First-principles data

| Compound | Symmetry | Case | expt. | Theory | Volume [Å³/atom] |
|---|---|---|---|---|---|
| tetragonal PrThAsTe | P4/mmm | - | - | r2SCAN+rVV10 | 29 |
| tetragonal Ba2CuNS | I4mm | - | - | r2SCAN+rVV10 | 26 |
| tetragonal MgNi2H3 | I4/mmm | - | - | r²SCAN | 8 |
| monoclinic CaAlSi | C2/m | - | - | PBEsol | 23 |
| monoclinic Co2Be7Si2 | Pm | - | - | PBE | 9 |
| ramsdellite titania | - | no spin | TiO2 (Pnma): volume = 11.43 Å³/atom (diffraction) | r2SCAN+U | 11 |
| Na2Mn2GaO4F | R-3m | - | - | r2SCAN+U | 12 |
| monoclinic EuCr2O4 | P2_1/m | - | - | r2SCAN+U | 12 |
| YMnFeO4 | Imma | - | - | r²SCAN | 13 |
| SrLaF5 | P4/mmm | - | - | r2SCANh | 14 |
| orthorhombic NaPbCl3 | Pnma | - | - | r2SCAN+rVV10 | 24 |
| hexagonal Zr3Al3C5 | P-6m2 | - | - | r²SCAN | 12 |
| Ba6Hf4O13(OH)2 | P1 | - | - | HSE06 | 15 |
| orthorhombic lead iron tantalate | Amm2 | - | - | r2SCAN+U | 13 |
| tetragonal K3Mn2Cl7 | I4/mmm | - | - | r2SCAN+U+rVV10 | 26 |
| MnBr2 | C2/m | - | - | r2SCAN+rVV10 | 26 |